Computed values

[r²SCAN+SOC] orthorhombic In3GaN3Sb (Pmm2, orthorhombic): average volume per atom = 18 Å3/atom
[hybrid DFT (HSE06)] CsTlCu2Br4 (I222) (remark: doubtful: it relaxed to a cell whose proportions differ from the given one's by over 8%): average volume per atom = 38 Å3/atom
[PET-OMat-S (machine-learned potential)] Mg6AlSn (P4/mmm): average volume per atom = 22 Å3/atom
[CAM-B3LYP] monoclinic InGa2BSb3P (Cm, monoclinic), -1% biaxial strain in the (010) plane: average volume per atom = 25 Å3/atom
[r²SCAN+D3(BJ)] tetragonal lanthanum oxyiodide (P4/nmm, tetragonal): average volume per atom = 26 Å3/atom [experiment: volume = 26.12 Å³/atom (diffraction)]
[revPBE0] rhombohedral In7As2Sb5 (R3m, rhombohedral), +1.5% uniaxial strain along [11-20]: average volume per atom = 34 Å3/atom
[PET-OMAD-S (machine-learned potential)] BaPdZnSi (R3m): average volume per atom = 23 Å3/atom
[hybrid DFT (HSE06)] orthorhombic Pb7HgTe8 (Pmmm, orthorhombic): average volume per atom = 34 Å3/atom
[DFT (PBEsol)] monoclinic ScAl2BN4 (Pm, monoclinic): average volume per atom = 10 Å3/atom
[DFT (LDA)] chalcopyrite copper gallium sulfide, -2% uniaxial strain along [110]: average volume per atom = 18 Å3/atom [experiment: unstrained CuGaS2 (I-42d): volume = 18.75 Å³/atom (diffraction)]
[MS-B86bl] tetragonal TiPt2 (I4/mmm, tetragonal): average volume per atom = 15 Å3/atom
[rVV10] monoclinic HfSeTe (C2/m, monoclinic): average volume per atom = 29 Å3/atom